Calculated properties

When Ca2SF2 in P-3m1 is calculated with r2SCAN, the G_Hill is 42.93 GPa, the Young's modulus E in the Hill approximation is 107.7 GPa, the C11 is 118.0 GPa, the C12 is 41.60 GPa and the C13 is 50.99 GPa.
We ran PBEsol on zincblende SiC and found that its volume is 10.3 Å^3/atom. Experiment gives it a volume of 10.35 Å³/atom (diffraction).
We ran PBEsol on Fe3Ge in Fm-3m (+1% uniaxial strain along [111]) and found that its volume is 11.2 Å^3/atom. Experimentally, unstrained Fe3Ge (P63/mmc) has a volume of 12.21 Å³/atom (diffraction).
When Ga6Co5Mn in Immm is calculated with r2SCAN (remark: doubtful), the volume is 12.1 Å^3/atom.
When Au12Bi3Sb in Fmm2 (on the lattice of Au12Sn3Sb) is calculated with PBEsol (remark: doubtful: it relaxed to a cell whose proportions differ from the given one's by over 8%), the density of states within about 0.4 eV of the Fermi energy is 0.313 states/eV per atom.
We ran r2SCAN+rVV10 on ReSTe in P-6m2 and found that its volume is 21.4 Å^3/atom. Measurements on ReSTe (F-43m) find a volume of 21.19 Å³/atom (diffraction).
When C6F8O4 in P-1 (-3% uniaxial strain along [100]) is calculated with rVV10, the volume is 11.7 Å^3/atom.
When AlCrRh4Ga2 in P4/mmm (at 9 GPa) is calculated with PBEsol, the volume is 12.8 Å^3/atom.
We ran HSE12s on AsS2 in P-3m1 and found that its theoretical band gap is 0.00 eV.
When Ag2ScNaCl6 in R3 (at 6 GPa) is calculated with HSE06, the theoretical min. direct gap is 4.630 eV.
We ran SCAN+rVV10 on ScInAl2N4 in P4/mmm and found that its electron effective mass m* is 0.34 m_e.
We ran r2SCAN on VMgSbO6 in Cm and found that its volume is 11.6 Å^3/atom.
When Sr4As2ClBr in Imma is calculated with OFR2, the electron effective mass m* is 0.41 m_e.
We ran HSE06 on Al2GaSb3 in P3m1 and found that its E_form is -0.27 eV per atom.
When I2Br in C2 is calculated with SOGGA (remark: doubtful), the hole effective mass m_h* harmonically averaged over directions is 0.967 m_e.
When Rn in P63/mmc is calculated with r2SCAN+D3(BJ), the bulk modulus B_0 is 3 GPa.
We ran PBE+U on CoHgMnF6 in P42nm and found that its theoretical gap between occupied and unoccupied bands at the sampled k-points (may overestimate the band gap, reported as 0 below 0.1 eV) is 1.28 eV.
When CrAs2Se6 in R3 is calculated with r2SCAN+rVV10, the volume is 25.6 Å^3/atom.
When MnFe5Co2 in Pmmm is calculated with r2SCAN, the density of states within about 0.2 eV of the Fermi energy is 0.601 states/eV per atom, the spin polarization near the Fermi level is -54.28 % and the largest on-site spin moment is 3.357 Bohr magnetons.
When paraelectric NbLiO3 is calculated with r2SCAN, the C33 is 283.0 GPa, the C44 is 112.9 GPa, the Poisson's ratio ν_H in the Hill approximation is 0.235, the polycrystalline longitudinal sound velocity is 8.005 km/s, the S-wave velocity of the polycrystalline material is 4.711 km/s and the Θ_D (elastic) is 707.2 K. Experiment gives NbLiO3 (R3c) a Poisson's ratio of 0.25, a transverse speed of sound of 3.57 km/s and a Debye temperature of 503 K (diffraction, niobium-rich crystal, X-ray Debye-Waller factor). Experiment gives NbLiO3 (trigonal, R3c) a longitudinal speed of sound of 6.672 km/s (single crystal, 298 K, Hill average of single-crystal constants, adiabatic, ultrasonic pulse).
When Ni4In3Sn2Sb in P3m1 is calculated with r2SCAN, the length of lattice vector a is 4.108 Å, the cell parameter along the c axis is 12.76 Å, the density is 8.356 g/cm^3, the average nearest-neighbor distance is 2.556 Å, the min. Sb–1NN distance is 2.648 Å and the longest center-to-vertex distance in the Sb coordination polyhedron is 2.685 Å.
We ran HSE06 on VAlO4 in Cmcm and found that its volume is 10.8 Å^3/atom.
We ran HSE06 on Pd2HfLi in Fm-3m and found that its density of states within about 0.2 eV of the Fermi energy is 0.535 states/eV per atom, its mean Fermi velocity ⟨v_F⟩ is 6.693 10⁵ m/s, its G_Hill is 12.63 GPa, its Young's modulus E in the Hill approximation is 36.63 GPa, its C11 is 126.7 GPa and its C12 is 119.3 GPa.
When Zn2AgLa in Fm-3m is calculated with N12-SX, the theoretical band gap is 0.00 eV.
When HfNi4Au in F-43m is calculated with HISS+SOC, the density of states within about 0.2 eV of the Fermi energy is 0.418 states/eV per atom.
When Ru2HgP in Cmcm is calculated with PBEsol, the theoretical band gap is 0.00 eV.
We ran LDA on CrAsSe4 in C2/m (spins parallel) and found that its volume is 20.5 Å^3/atom.
When SnRuLa3 in Pm-3m (at 2 GPa) is calculated with PBEsol, the density of states within about 0.2 eV of the Fermi energy is 0.569 states/eV per atom.
We ran AM05 on MnCoBi3 in Cmmm (+5.4% shear strain between [001] and [010]) and found that its density of states within about 0.2 eV of the Fermi energy is 0.591 states/eV per atom, its spin polarization near the Fermi level is -4.20 % and its largest on-site spin moment is 3.685 Bohr magnetons.
When NiZrSi in P63mc is calculated with PET-OMat-S (machine-learned potential), the G_Hill is 90.96 GPa, the Young's modulus E in the Hill approximation is 227.0 GPa, the C11 is 271.0 GPa, the C12 is 100.4 GPa, the C13 is 98.17 GPa and the C33 is 222.3 GPa.
We ran MACE-MPA-0+D3(BJ) (machine-learned potential) on Ga3Mg3Si2SbO14 in P321 and found that its volume is 11.1 Å^3/atom.
When Pu4BiP3 in Pm-3m is calculated with HSE06, the net magnetic moment μ is 2.49 μB per atom.